Calculated properties

Ni3Te2 (#11), (010) slab, 7.5 Å thick film by PBEsol -> DOS within ~0.2 eV of EF 0.991 states/eV per atom
ordered Nb0.5Ta0.5Mo (#225) by PBE -> DOS within ~0.2 eV of EF 0.609 states/eV per atom
CoCuSn (#194), (11-20) slab, 8.5 Å thick film by PBEsol -> DOS within ~0.2 eV of EF 1.047 states/eV per atom
Ti2CN (#123), (110) slab, 6.4 Å thick film by PW91 -> DOS within ~0.2 eV of EF 0.317 states/eV per atom
L10 NiFe, (101) slab, 6.2 Å thick film by revPBE -> DOS within ~0.2 eV of EF 0.909 states/eV per atom, spin polarization around the Fermi energy -64.96 %, maximum spin magnetic moment on a single atom 2.829 μB
CoSi2 (P-3m1), (11-20) surface, 7.0 Å film by PBE -> DOS within ~0.2 eV of EF 0.750 states/eV per atom
Ta2CrSi6 (C222), (001) surface, 6.5 Å film by PBEsol (remark: doubtful) -> DOS within ~0.2 eV of EF 0.883 states/eV per atom
B1 HfN, (001) slab, 11.3 Å thick film by LDA (VWN) -> DOS within ~0.2 eV of EF 0.321 states/eV per atom
Ba2P (#166) by PBEsol -> DOS within ~0.2 eV of EF 0.669 states/eV per atom, average Fermi velocity 2.873 10⁵ m/s
Ge3Si2C3 (#156), (11-20) slab, 8.2 Å thick film by PW91 -> DOS within ~0.2 eV of EF 0.255 states/eV per atom
CoPt2Ni (#47), (110) slab, 6.4 Å thick film by PBEsol -> DOS within ~0.2 eV of EF 1.279 states/eV per atom, spin polarization around the Fermi energy -67.90 %, maximum spin magnetic moment on a single atom 2.094 μB
Nb3CN2 (#71) by PBEsol -> DOS within ~0.2 eV of EF 0.434 states/eV per atom
ordered CuSe0.5Te0.5 (#25), 2D sheet, layer count 2 by revPBE+D3(BJ) -> DOS within ~0.2 eV of EF 0.405 states/eV per atom
CdMn3Te4 (#164), (10-10) slab, 7.3 Å thick film by PBE (remark: not the ground state) -> DOS within ~0.2 eV of EF 0.588 states/eV per atom, spin polarization around the Fermi energy 25.37 %, maximum spin magnetic moment on a single atom 3.946 μB
GeSi3C3Sn (#156), (11-20) slab, 5.1 Å thick film by PBE -> DOS within ~0.2 eV of EF 0.426 states/eV per atom
PtSeTe (P3m1), sheet, 3 layers by PBE+D3(BJ) -> DOS within ~0.2 eV of EF 0.269 states/eV per atom
FeB (#62) by MS2 -> DOS within ~0.2 eV of EF 0.584 states/eV per atom, spin polarization around the Fermi energy -53.12 %, maximum spin magnetic moment on a single atom 1.291 μB [experimental value: ordered moment = 1.1 μB (for Fe, 4 K, magnetisation)]
Cu2NCl (#5), (100) slab, 7.1 Å thick film by revPBE -> DOS within ~0.2 eV of EF 0.460 states/eV per atom
TiGeSb, (100) film, about 7 Å thick, with Sn for the outermost Sb by WC -> DOS within ~0.2 eV of EF 0.887 states/eV per atom
BaHfZn2 (#123), (110) slab, 9.9 Å thick film by rev-vdW-DF2 -> DOS within ~0.2 eV of EF 0.842 states/eV per atom
ordered Si0.5Ge0.25Sn0.25 (#8), (010) slab, 10.3 Å thick film by revPBE -> DOS within ~0.2 eV of EF 0.401 states/eV per atom
hcp Cu (P63/mmc), (0001) surface, 6.2 Å film by PBEsol (remark: doubtful) -> DOS within ~0.2 eV of EF 0.354 states/eV per atom
RuO2 (P42/mnm), (100) surface, 6.7 Å film by PBEsol -> DOS within ~0.2 eV of EF 0.710 states/eV per atom
W6C5 (C2/m), (010) surface, 9.1 Å film by PBEsol -> DOS within ~0.2 eV of EF 0.475 states/eV per atom
W2Mo (Cmme), (110) surface, 5.1 Å film by PBE -> DOS within ~0.2 eV of EF 1.037 states/eV per atom
NbMo (Cmmm), (010) surface, 13.6 Å film by LDA -> DOS within ~0.2 eV of EF 0.798 states/eV per atom
ZrNbC2 (#166), (10-10) slab, 4.6 Å thick film by PBEsol -> DOS within ~0.2 eV of EF 0.667 states/eV per atom
NbRu2Ti (Fm-3m), (110) surface, 8.7 Å film by r2SCAN (remark: doubtful) -> DOS within ~0.2 eV of EF 0.665 states/eV per atom
RuNiAl2 (P4/mmm) by PBE -> DOS within ~0.2 eV of EF 0.348 states/eV per atom, average Fermi velocity 5.311 10⁵ m/s
α-Zr (#194), (0001) slab, 10.2 Å thick film by PBEsol -> DOS within ~0.2 eV of EF 1.559 states/eV per atom
In2Te3 (#166), 2D sheet, layer count 2 by PBE+D3(BJ) -> DOS within ~0.2 eV of EF 0.361 states/eV per atom
Cu2Sb (P4/nmm) by PBEsol -> DOS within ~0.2 eV of EF 0.305 states/eV per atom